Task: estimate the r²SCAN+rVV10 result for Cd<sub>3</sub>I<sub>5</sub> in P3m1.
Answer: elastic shear modulus 9 GPa and modulus of elasticity 23 GPa

Q: What does r²SCAN give for AlSb in P63mc?
A: The elastic shear modulus is 32 GPa and the modulus of elasticity is 81 GPa.
In the lab, AlSb (F-43m) shows a shear modulus of 31.9 GPa and a Young's modulus of 83 GPa (polycrystal, 298 K).

Q: What does r²SCAN+rVV10 give for As<sub>9</sub>In<sub>5</sub>Pr<sub>12</sub> in P31m?
A: The elastic shear modulus is 38 GPa and the modulus of elasticity is 97 GPa.

Task: estimate the PBEsol result for NO<sub>4</sub>Sc<sub>4</sub> in R-3m.
Answer: elastic shear modulus 84 GPa and modulus of elasticity 217 GPa

Q: What does r²SCAN give for BaSr3Hf2O7S in Cmmm?
A: The elastic shear modulus is 66 GPa and the modulus of elasticity is 165 GPa.

Q: What does r²SCAN+U give for CuH<sub>2</sub>O<sub>8</sub>S<sub>2</sub> in P2<sub>1</sub>/c?
A: The elastic shear modulus is 18 GPa and the modulus of elasticity is 45 GPa.

Q: What does r²SCAN give for AsNbO<sub>5</sub> in Pna2<sub>1</sub>?
A: The elastic shear modulus is 40 GPa and the modulus of elasticity is 97 GPa.

Task: estimate the r²SCAN result for F<sub>8</sub>Ga<sub>4</sub>H<sub>3</sub>O<sub>4</sub>Rb in Cm.
Answer: elastic shear modulus 39 GPa and modulus of elasticity 99 GPa

Q: What does r²SCAN give for YZrRe2Os2 in C2/m?
A: The elastic shear modulus is 75 GPa and the modulus of elasticity is 203 GPa.

Q: What does r²SCAN+rVV10 give for BBa<sub>2</sub>BrO<sub>3</sub> in P-3m1?
A: The elastic shear modulus is 23 GPa and the modulus of elasticity is 60 GPa.

Task: estimate the r²SCAN result for Ba<sub>2</sub>PdSi in P2<sub>1</sub>/m.
Answer: elastic shear modulus 9 GPa and modulus of elasticity 24 GPa

Q: What does r²SCAN+rVV10 give for ordered Mg<sub>0.5</sub>Cd<sub>0.5</sub>SnP<sub>2</sub> in I-4?
A: The elastic shear modulus is 30 GPa and the modulus of elasticity is 78 GPa.